Compound & Space group & System & Functional & Remark & Result & experiment \\
\hline
monoclinic CaSi$_{2}$O$_{5}$ & - & - & r2SCAN meta-GGA & - & volume 10.1 Å³/atom & volume 10.00 Å³/atom (diffraction) \\
monoclinic zirconium molybdate & #12 & - & HSE06+BSE & - & binding energy of the lowest direct exciton 0.886 eV; energy of the lowest bright exciton 3.641 eV; refractive index at 589 nm with excitons 2.255 & - \\
Ga2S3 & Cm & +1.6% uniaxial strain along [001] & r2SCAN meta-GGA & - & energy relative to the unstrained cell 0.593 meV/atom; uniaxial stress, positive in tension 0.602 GPa & - \\
orthorhombic Li$_{8}$SnSiO$_{8}$ & #38 & - & GLLB-SC & - & mean electron mass 0.76 m_e & - \\
SrFeRhAs2 & F222 & F222 order & PET-OMat-S (machine-learned potential) & - & transverse speed of sound in a polycrystal 2.190 km/s; elastic Debye temperature 270.9 K & - \\
rhombohedral HgIn$_{4}$P$_{4}$Te & #160 & - & DFT (PBEsol) & - & energy of formation -0.16 eV/atom & - \\
double perovskite strontium nickel tungstate & #87 & -1% axial strain in the [001] direction & DFT (PBEsol) & - & largest spin moment on one atom 1.565 μB; energy relative to the unstrained cell 0.762 meV/atom; uniaxial stress, positive in tension -1.881 GPa & Sr2NiWO6 (I4/m): ordered moment 1.9 μB (for Ni, give or take 0.2, at 1.5 K, by neutron diffraction, on a powder) \\
Rh2Cu3Pt3 & C222 & - & PET-OMAD-S (machine-learned potential) & without LO-TO splitting & top optical phonon 234 cm-1 & - \\
tetragonal vanadium digermanide & #139 & - & r2SCAN meta-GGA & - & elastic constant C13 74.82 GPa; elastic constant C33 295.5 GPa; elastic constant C44 150.9 GPa; Poisson's ratio (Hill average) 0.186; longitudinal speed of sound in a polycrystal 6.294 km/s; transverse speed of sound in a polycrystal 3.907 km/s & - \\
tetragonal W$_{2}$CoNi$_{4}$Cu & #123 & - & r2SCAN meta-GGA & - & energy of formation 0.29 eV/atom & - \\
SrSc2S4 & I422 & - & HSE06 hybrid DFT & - & density 2.748 g/cm³; mean distance to the nearest neighbour 2.561 Å; lattice constant a 7.502 Å; lattice constant c 6.565 Å; mean distance from the Sc site to its 4 nearest neighbours 2.450 Å & - \\
tetragonal SrPtGe$_{3}$ & #107 & -4.5% equibiaxial strain in (001), other strain components zero & rev-vdW-DF2 & - & density of states within about 0.2 eV of the Fermi level 0.295 states/eV per atom; energy relative to the unstrained cell 50.30 meV/atom; mean in-plane stress, positive in tension -9.276 GPa & - \\
cubic titanium(IV) sulfide & #205 & - & HSE06+D3(BJ) & doubtful: it includes the strain energy of another functional's geometry & energy relative to the octahedral (1T) structure 326.3 meV/atom & - \\
monoclinic ZrTiS$_{4}$ & #10 & (100) biaxial strain, ε = -3% & M08-SO & - & calculated band gap 2.98 eV & - \\
hexagonal Zr$_{3}$Ru$_{3}$GeSi$_{2}$ & #189 & - & DFT (PBEsol) & - & lowest optical phonon at the zone centre (negative if imaginary) 90.29 cm⁻¹ & - \\
CsMnCl3 & Pm-3m & - & SCAN & - & net moment 0.00 μB/atom & - \\